Calculated properties

Crystal & Symmetry & System & Method & Remark & Result & experimental value \\
\hline
Au$_8$Zn$_2$Sn & C2/m, monoclinic & (001) surface, t$_{film}$ = 12.8 Å & PBEsol & - & ⟨d$_{NN}$⟩ 2.657 angstrom; distance between the top and bottom atomic planes of the slab 11.58 angstrom; min. internuclear distance 2.561 angstrom & - \\
Cs$_6$AlSb$_3$ & P2$_1$/m, monoclinic & (010) surface, t$_{film}$ = 9.7 Å & PBEsol & - & electron affinity (EA) 1.95 eV & - \\
ZrMoSi & Pnma, orthorhombic & - & BLYP & - & density of states within about 0.4 eV of the Fermi energy 0.489 states/eV per atom & - \\
PtPd$_5$Cu$_6$ & Cmmm, orthorhombic & (010) surface, t$_{film}$ = 12.6 Å & HSE06 & - & computed E$_g$ 0.00 eV & - \\
ordered W$_{0.25}$Mo$_{0.75}$S$_{1.75}$Te$_{0.25}$ & Pm, monoclinic & Bi atom occupying a Mo lattice site (site 2 of 3), 1 of 12 replaced & rVV10 & doubtful: the moment doesn't fit the electron count, so bands are partly filled on this k-mesh & M$_{tot}$ per cell 0.569 Bohr magnetons; largest atomic spin magnetic moment 0.066 Bohr magnetons & - \\
Ta4Co7IrAl4 & Amm2 & middle pair & r2SCAN & - & shortest Ir–Ir distance 4.223 angstrom & - \\
PbAl$_2$ZrO$_6$ & R3, rhombohedral & neutral Zr-on-Pb antisite defect, 70-atom supercell & PBEsol & - & M$_{tot}$ per cell 2 Bohr magnetons; largest atomic spin magnetic moment 0.370 Bohr magnetons & - \\
M-type LuTaO$_4$ & - & - & DD-RSH-CAM & - & computed maximum bandgap in the neighbourhood of the Fermi energy 6.703 eV; computed energy gap between occupied and unoccupied states 6.703 eV & - \\
KBiSSe & R3m, rhombohedral & (11$\bar{2}$0) surface, t$_{film}$ = 6.2 Å & rMS-RPBEl & - & computed lowest direct bandgap 1.365 eV & - \\
Y$_3$InO & P6$_3$/mmc, hexagonal & neutral In vacancy, 30-atom simulation cell, with respect to the elemental phases & LDA & doubtful: it includes the strain energy of another functional's geometry & energy of formation 4.20 eV & - \\
Sr$_2$TeI$_2$ & P$\bar{3}$m1, trigonal & Sb atom occupying a Te lattice site, 1 of 7 replaced & rVV10 & - & ΔE$_{sub}$ 2.53 eV & - \\
YGe2NbO8 & I-4m2 & Sb substituting for Ge (site 1 of 2), 1 in 6 & LAK & doubtful: the moment doesn't fit the electron count, so bands are partly filled on this k-mesh & M$_{tot}$ per cell 0.778 Bohr magnetons; largest atomic spin magnetic moment 0.164 Bohr magnetons & - \\
tetradymite-type Sb$_2$SeTe$_2$ & - & Ge atom occupying a Se lattice site, 1 of 7 replaced & optB88-vdW & - & computed energy gap between occupied and unoccupied states 0.000 eV & - \\
Au$_3$In$_5$Sb & Imm2, orthorhombic & (010) surface, t$_{film}$ = 20.9 Å & HSE06 & - & density of states within about 0.2 eV of the Fermi energy 0.309 states/eV per atom & - \\
ZrV$_2$Ga$_4$ & I4/mmm, tetragonal & (101) surface, t$_{film}$ = 12.0 Å & HSE06 & - & workfunction 4.64 eV & - \\
YLu$_2$Sc$_3$Pd$_6$ & Immm, orthorhombic & - & PET-OMAD-S (machine-learned potential) & - & G$_{VRH}$ 29.33 GPa; aggregate Young's modulus Y (VRH) 80.48 GPa; ω$_{max}$(Γ) of the simulation cell 216.6 1/cm; mixing enthalpy with respect to Fm$\bar{3}$m YScPd$_2$ and Fm$\bar{3}$m LuScPd$_2$ 2.900 meV/atom; Hill-averaged Poisson ratio 0.372; longitudinal sound velocity v$_l$ (polycrystalline) 4.009 km s⁻¹ & - \\
Sc$_5$RhIn$_4$ & P4/mmm, tetragonal & (101) surface, t$_{film}$ = 12.5 Å & r2SCAN & - & ⟨d$_{NN}$⟩ 2.923 angstrom; distance between the top and bottom atomic planes of the slab 11.94 angstrom; min. internuclear distance 2.541 angstrom & - \\
CrCo$_2$Zn$_2$ & I4/mmm, tetragonal & neutral Cr-on-Zn antisite defect, 25-atom simulation cell, with respect to the elemental phases & vdW-DF-cx & doubtful: it includes the strain energy of another functional's geometry & energy of formation 1.17 eV & - \\
B1 CdSe & - & Sr atom occupying a Cd lattice site, 1 of 16 replaced & PBEsol & - & ΔE$_{sub}$ -2.99 eV & - \\
BaAu & Pnma & Zn substituting for Au, 1 in 16 & r2SCAN & - & density of states within about 0.4 eV of the Fermi energy 0.662 states/eV per atom & - \\
In$_2$PbBr$_6$ & R3, rhombohedral & Hg atom occupying an In lattice site (site 1 of 2), 1 of 8 replaced & SCAN+rVV10 & doubtful: it includes the strain energy of another functional's geometry & ΔE$_{sub}$ 2.67 eV & - \\
NbSi$_7$C$_8$ & P$\bar{4}$m2, tetragonal & neutral Si vacancy (site 3 of 3), 64-atom supercell & optB88-vdW & - & density of states within about 0.4 eV of the Fermi energy 0.124 states/eV per atom & - \\
Ta$_4$VSi & Amm2, orthorhombic & - & PBEsol & - & E$_{form}$ -0.15 eV/atom & - \\
Cs2SnBr4I2 & I4/mmm & - & HSE06 & - & computed maximum bandgap in the neighbourhood of the Fermi energy 2.075 eV; computed energy gap between occupied and unoccupied states 1.750 eV & Cs2SnBr4I2 (alloy, Fm-3m): band gap 1.63 eV (film, from diffuse reflectance spectra) \\